At the r²SCAN level, Pd1 Sn4 in #68 ((001) biaxial strain, ε = +2%) shows a unit-cell edge length a of 6.612 Å, a cell parameter along the b axis of 11.90 Å, a unit-cell edge length c of 6.223 Å, a calculated density of 7.884 g/cm³, a mean nearest-neighbor separation of 2.816 Å and a smallest first-neighbour distance of tin of 2.816 Å. In experiments on Pd1 Sn4 (Ccce), a = 6.442, b = 11.445, c = 6.389 Å (diffraction, on the paper's own axes).
According to HSE, Li5HCl4 in I4/mmm (-1% uniaxial strain along [110]) has a unit-cell edge length a of 3.518 Å, a unit-cell edge length c of 25.09 Å, a calculated density of 1.899 g/cm³, a mean nearest-neighbor separation of 2.293 Å, a smallest first-neighbour distance of hydrogen of 2.043 Å and a distance from H to its farthest first-shell neighbor of 2.043 Å.
According to r²SCAN, Al5 As1 N3 P1 in #44 ((010) biaxial strain, ε = +0.5%) has a unit-cell edge length a of 3.488 Å, a cell parameter along the b axis of 3.458 Å, a unit-cell edge length c of 23.45 Å, a calculated density of 3.321 g/cm³, a mean nearest-neighbor separation of 2.068 Å and a smallest first-neighbour distance of arsenic of 2.346 Å.
According to HSE, MgHg2ZnTe4 in P-4m2 (+0.5% uniaxial strain along [001]) has a unit-cell edge length a of 4.541 Å, a unit-cell edge length c of 12.92 Å, a calculated density of 6.240 g/cm³, a mean nearest-neighbor separation of 2.764 Å, a smallest first-neighbour distance of mercury of 2.832 Å and a distance from Hg to its farthest first-shell neighbor of 2.834 Å.
At the HSE06+D3 level, GeF4 (germanium tetrafluoride) in #15 (remark: doubtful: two programs disagree under rVV10) shows a unit-cell edge length a of 9.177 Å, a cell parameter along the b axis of 4.477 Å and a unit-cell edge length c of 8.560 Å.
At the r²SCAN level, Sr6LiMgIn4 in C2/m (-0.5% uniaxial strain along [100]) shows a unit-cell edge length a of 11.56 Å, a cell parameter along the b axis of 8.110 Å, a unit-cell edge length c of 9.234 Å, a calculated density of 4.107 g/cm³, a mean nearest-neighbor separation of 3.495 Å and a smallest first-neighbour distance of indium of 3.458 Å.
At the HSE level, orthorhombic strontium stannate in #62 shows a unit-cell edge length a of 5.724 Å, a cell parameter along the b axis of 8.073 Å, a unit-cell edge length c of 5.706 Å, a calculated density of 6.406 g/cm³, a mean nearest-neighbor separation of 2.148 Å and a smallest first-neighbour distance of tin of 2.057 Å. Experimentally, it has a = 4.033 Å (perovskite, on the paper's own axes) and a density of 6.434 g/cm³ (perovskite, from unit-cell volume).
At the r2SCAN+D3(BJ) level, S4 Te2 V1 W2 in #156 shows a unit-cell edge length a of 3.249 Å, a unit-cell edge length c of 20.15 Å, a calculated density of 7.229 g/cm³ and a mean nearest-neighbor separation of 2.500 Å.
At the r²SCAN level, Cd3 In4 in #166 (at 4.5 GPa) (remark: doubtful: the k-mesh, or the interpolation on it, may be too coarse) shows a unit-cell edge length a of 5.043 Å, a unit-cell edge length c of 21.97 Å, a smallest first-neighbour distance of cadmium of 3.081 Å and a distance from Cd to its farthest first-shell neighbor of 3.605 Å.
According to r²SCAN, Ba1 Cu1 Fe1 Lu1 O5 in #99 (remark: not the ground state) has a unit-cell edge length a of 3.849 Å, a unit-cell edge length c of 7.718 Å, a calculated density of 7.432 g/cm³, a mean nearest-neighbor separation of 2.062 Å, a smallest first-neighbour distance of copper of 1.931 Å and a distance from Cu to its farthest first-shell neighbor of 1.931 Å. When Ba1 Cu1 Fe1 Lu1 O5 (P4mm) is measured, a = 3.85, c = 7.637 Å (diffraction).
At the r2SCAN+D3(BJ) level, Cu1 P2 Se6 Y1 in #163 shows a unit-cell edge length a of 6.462 Å, a unit-cell edge length c of 13.49 Å, a calculated density of 4.685 g/cm³ and a mean nearest-neighbor separation of 2.308 Å.
At the r²SCAN level, Fe7 Pd3 in #12 (FM ordering) shows a unit-cell edge length a of 13.60 Å, a cell parameter along the b axis of 3.801 Å, a unit-cell edge length c of 5.241 Å, a calculated density of 8.958 g/cm³, a mean nearest-neighbor separation of 2.562 Å and a conventional unit cell angle β of 103.7 °.
At the r2SCAN+D3(BJ) level, C18H12N2S2 in #5 shows a unit-cell edge length a of 16.21 Å, a cell parameter along the b axis of 6.868 Å, a unit-cell edge length c of 6.941 Å, a calculated density of 1.462 g/cm³, a mean nearest-neighbor separation of 1.185 Å and a conventional unit cell angle β of 109.7 °.
At the rVV10 level, C20H17ClN2O4 in #1 (at 3 GPa) shows a unit-cell edge length a of 5.121 Å, a cell parameter along the b axis of 8.830 Å, a unit-cell edge length c of 9.023 Å, a calculated density of 1.709 g/cm³, a mean nearest-neighbor separation of 1.169 Å and a smallest first-neighbour distance of oxygen of 1.466 Å. Measurements on C20H17ClN2O4 (P1) find a = 5.711, b = 9.011, c = 9.451 Å (single crystal, 296 K, single-crystal X-ray diffraction, on the paper's own axes).
According to HSE, Li1 Na1 S1 Se3 V2 in #12 ((001) biaxial strain, ε = +3%) has a unit-cell edge length a of 29.15 Å, a cell parameter along the b axis of 3.462 Å, a unit-cell edge length c of 5.758 Å, a calculated density of 4.692 g/cm³, a mean nearest-neighbor separation of 2.519 Å and a smallest first-neighbour distance of vanadium of 2.360 Å.
According to r²SCAN, NbIr in P4/mmm (-2% uniaxial strain along [001]) has a unit-cell edge length a of 2.880 Å, a unit-cell edge length c of 3.798 Å, a calculated density of 15.02 g/cm³, a mean nearest-neighbor separation of 2.785 Å, a smallest first-neighbour distance of niobium of 2.785 Å and a distance from Nb to its farthest first-shell neighbor of 2.880 Å. When unstrained NbIr (L1_0, P4/mmm) is measured, the density is 15.2 g/cm³. When unstrained NbIr (P4/mmm) is measured, a = 2.848, c = 3.859 Å (diffraction).